First-principles data

| crystal | symmetry | observed | theory | result |
|---|---|---|---|---|
| quaternary Heusler MnCoNiSn | F-43m | - | r²SCAN, quasi-harmonic to first order | mean linear thermal expansion at 300 K by r2SCAN 10.9 10⁻⁶/K; mean linear thermal expansion from 300 to 1000 K by r2SCAN 11.3 10⁻⁶/K; mean Grüneisen parameter at 300 K by r2SCAN 1.74; thermal pressure coefficient at 300 K by r2SCAN 4.92 MPa/K |
| tetragonal Cd5In2Te8 | I-4m2, #119 | - | DFT-r2SCAN | volume 35.7 Å³ per atom |
| tetragonal spinel MgMn2O4 | - | volume 10.88 Å³/atom (diffraction) | DFT-r2SCAN | volume 10.8 Å³ per atom |
| TaNbSe | P4/nmm | - | r²SCAN+rVV10 | bulk modulus 85 GPa |
| Bi3AsTe6 | R3m | - | r²SCAN+D4 | density 7.26 g/cm³; energy above competing phases 22 meV/atom |
| orthorhombic Sn3GeO8 | Immm, #71 | - | r²SCAN+rVV10 | density 6.82 g/cm³; energy above competing phases 34 meV/atom; cohesive energy 5.01 eV/atom |
| tetragonal BaAu2S2 | I4_1/amd, #141 | - | r²SCAN+rVV10 | lattice thermal conductivity along a at 300 K by the Boltzmann equation in r2SCAN 1.78 W/(m K); lattice thermal conductivity along b at 300 K by the Boltzmann equation in r2SCAN 1.78 W/(m K); lattice thermal conductivity along c at 300 K by the Boltzmann equation in r2SCAN 0.93 W/(m K); free path beyond which half of the heat is carried at 300 K by the Boltzmann equation in r2SCAN 9.0 nm; mean lattice thermal conductivity with one isotope of each element at 300 K by the Boltzmann equation in r2SCAN 1.50 W/(m K); share of the heat-carrying phonons' scattering that is by four-phonon collisions at 300 K by the Boltzmann equation in r2SCAN 21.4 % |
| Sr3CdO4 | Pm-3m | - | r²SCAN+rVV10 | density 5.72 g/cm³; energy above competing phases 40 meV/atom; cohesive energy 4.89 eV/atom |